Simulation summary

- delafossite CuInO2 (space group R-3m): r²SCAN lattice constant a 3.307 Å, lattice constant c 17.317 Å [observed: a = 3.29, c = 17.39 Å (3-layer polytype, powder)]
- β-CdO₃Te: rVV10 lattice constant a 7.532 Å, lattice constant b 14.693 Å, lattice constant c 11.212 Å [observed: a = 7.458, b = 14.522, c = 11.046 Å (293 K, diffraction, on the paper's own axes)]
- PrPt (space group Pnma, no. 62): revTPSS lattice constant a 7.304 Å, lattice constant b 4.589 Å, lattice constant c 5.713 Å
- 1T-PtS₂: PBE+D3 lattice constant a 3.583 Å, lattice constant c 4.662 Å [observed: a = 3.543, c = 5.039 Å (Cd(OH)2 type, 293 K, X-ray powder diffraction)]
- CdCuO₆Se₂ (space group P2₁/c, no. 14): RPBE (remark: it relaxed far from the starting structure) lattice constant a 7.399 Å, lattice constant b 12.808 Å, lattice constant c 7.640 Å, cell angle β 96.12 degrees
- Li₂O₆TeW (space group P2₁/c, no. 14): r²SCAN+D3 lattice constant a 5.366 Å, lattice constant b 12.825 Å, lattice constant c 8.460 Å, cell angle β 124.90 degrees
- Heusler Co₂GaTi: r²SCAN lattice constant a 5.816 Å [observed: a = 5.85 Å]
- wurtzite-derived BeN₂Si: LDA lattice constant a 4.936 Å, lattice constant b 5.694 Å, lattice constant c 4.637 Å [observed: a = 2.869, c = 4.668 Å (mean value; basic cell, superstructure ignored, on the paper's own axes)]
- Cl₂Cr (space group Pnnm, no. 58): rVV10 lattice constant a 5.894 Å, lattice constant b 6.621 Å, lattice constant c 3.440 Å [observed: a = 6.621, b = 5.957, c = 3.48 Å (diffraction, on the paper's own axes)]
- Ni₂P (space group P6̄2m, no. 189): rVV10 lattice constant a 5.916 Å, lattice constant c 3.399 Å [observed: a = 5.85, c = 3.37 Å (Fe2P type)]
- CdCs₂Ge₃Se₈ (space group P2₁2₁2₁, no. 19): revPBE (remark: it relaxed far from the starting structure) lattice constant a 8.051 Å, lattice constant b 14.969 Å, lattice constant c 18.450 Å [observed: a = 7.705, b = 12.682, c = 17.821 Å (293 K, diffraction, on the paper's own axes)]
- Ag₃Ba₄Ge₂₀ (space group Pm3̄n, no. 223): LAK lattice constant a 11.117 Å [observed: a = 10.847 Å (clathrate type I, 298 K)]